BaMg2Sb2 (P-3m1): theory against experiment

Lattice constant c: calculated: r2SCAN meta-GGA 8.192 Å; GGA-PBE 8.213 Å; GGA-PBEsol 8.058 Å | expt.: 8.1 Å (diffraction); 8.129 Å (polycrystal, powder X-ray diffraction)
Density: calculated: GGA-PBE 4.316 g/cm³; HSE06 hybrid DFT 4.4 g/cm³; SCAN 4.41 g/cm³; r2SCAN meta-GGA 4.38 g/cm³; r²SCAN+U 4.38 g/cm³; HSEsol 4.51 g/cm³; r²SCAN+rVV10 4.44 g/cm³; GGA-PBEsol 4.507 g/cm³; r²SCANh 4.39 g/cm³; rev-vdW-DF2 4.43 g/cm³ | expt.: 4.47 g/cm³ (Al2CaSi2 type, X-ray density)
Lattice constant a: calculated: GGA-PBE 4.819 Å; GGA-PBEsol 4.762 Å; r2SCAN meta-GGA 4.789 Å | expt.: 4.77 Å (diffraction); 4.768 Å (polycrystal, powder X-ray diffraction)